Compound & Symmetry & Case & Theory & Remark & Result & expt. \\
\hline
Cl2F2La2Se & #166 & nanosheet, 2 layers & MS-PBEl & - & calculated direct band gap 3.073 eV & - \\
CsHSe & R3m & (11-20) surface, 16.8 Å film & PET-OMat-S (machine-learned potential) & - & specific surface energy 0.1 J/m^2 & - \\
BaRhO6I & P312 & (11-20) surface, 10.5 Å film & mBEEF & - & VBM depth below vacuum 5.8 eV & - \\
MgZrGa2 & P4/mmm & neutral N interstitial, 32-atom cell, from the pure elements & MACE-MPA-0 (machine-learned potential) & - & E_form -1.0 eV & - \\
Ge2LaNi2Zr & #164 & neutral nickel on the lanthanum site, 24-atom cell & optPBE-vdW & - & average DOS within approximately ±0.4 eV of the Fermi level 0.584 states/eV per atom & - \\
L12 Ag3In & - & platinum on the indium site, 1 in 8 & GGA-PBEsol & doubtful & substitution energy 0.1 eV & - \\
Nb5PtRu6 & #71 & (001) surface, 12.7 Å film & r2SCAN+SOC & doubtful: it includes the strain energy of another functional's geometry & specific surface energy 2.6 J/m^2 & - \\
Ag2GaSc4Zn & #166 & - & r2SCAN+SOC & - & average DOS within approximately ±0.4 eV of the Fermi level 0.779 states/eV per atom & - \\
Al4IrNiRh2 & #166 & (10-10) surface, 6.0 Å film & HSE06 & doubtful: it includes the strain energy of another functional's geometry & specific surface energy 2.1 J/m^2 & - \\
Na2YScSe4 & P2/m & neutral Sc vacancy, 32-atom cell, from the pure elements & SCAN+rVV10 & doubtful: it includes the strain energy of another functional's geometry & E_form 8.4 eV & - \\
As3Ba2Ge2P & #5 & - & r²SCAN & - & theoretical density 5.033 g cm⁻³; mean distance to the closest neighbouring atom 2.606 Å; a-axis lattice constant 10.89 Å; lattice constant b 7.427 Å; cell length c 7.387 Å; lattice parameter β (conventional cell) 131.7 ° & - \\
YScO3 & R-3 & (10-11) surface, 13.6 Å film & GGA-PBEsol & - & specific surface energy 1.7 J/m^2 & - \\
La5TlSe3S & Cm & - & r²SCAN & - & average distance from Se to its 6 nearest neighbors 3.085 Å; average distance from S to its 6 nearest neighbors 3.034 Å & - \\
AuZn2Zr & #216 & nickel on the zinc site (next to 4 Au and 4 Zn), 1 in 16 & MACE-MPA-0 (machine-learned potential) & - & substitution energy 0.1 eV & - \\
chalcopyrite copper indium telluride & - & gallium on the indium site, 1 in 8 & HISS+SOC & - & calculated maximum bandgap in the neighbourhood of the Fermi energy 1.246 eV; calculated HOMO-LUMO gap 1.246 eV & undoped CuInTe2 (I-42d): band gap = 1.0 eV \\
In4BiP3 & Imma & - & PET-OMat-S (machine-learned potential) & - & highest zone-center phonon frequency of the computed cell 309.7 1/cm; mixing enthalpy with respect to P42/mnm InBi and P42/mnm InP 49.70 meV per atom & - \\
magnesium manganite (MgMn2O4) & #70 & - & GW (G0W0 from r2SCAN) & - & calculated maximum bandgap in the neighbourhood of the Fermi energy 2.941 eV; calculated HOMO-LUMO gap 2.941 eV & - \\
AlNi5SSe & #63 & - & HSE06 & doubtful: it includes the strain energy of another functional's geometry & ΔE_f -0.5 eV per atom & - \\
TiRu2Ni2Al3 & Amm2 & - & optB86b-vdW & - & average DOS within approximately ±0.4 eV of the Fermi level 0.469 states/eV per atom & - \\
Mo2Se5Ta2Te3 & #156 & neutral selenium-site vacancy (site 2 of 5), 36-atom cell, from the pure elements & MACE-MPA-0 (machine-learned potential) & doubtful: it includes the strain energy of another functional's geometry & E_form 2.8 eV & - \\
Ga2Os & #70 & cadmium on the gallium site, 1 in 24 & GGA-PBEsol & - & substitution energy 2.0 eV & - \\
ordered Ta0.4Nb0.6 & #69 & - & PET-MAD-S 1.6 (machine-learned potential) & - & atomic volume 18 Å^3/atom & - \\
Cs3YF6 & P-1 & neutral Kr interstitial, 30-atom cell & r²SCAN & - & calculated maximum bandgap in the neighbourhood of the Fermi energy 6.952 eV; calculated HOMO-LUMO gap 6.952 eV & - \\
Ta2Ru & I4/mmm & (001) surface, 19.3 Å film & GGA-PBEsol & - & average DOS within approximately ±0.2 eV of the Fermi level 1.083 states/eV per atom & - \\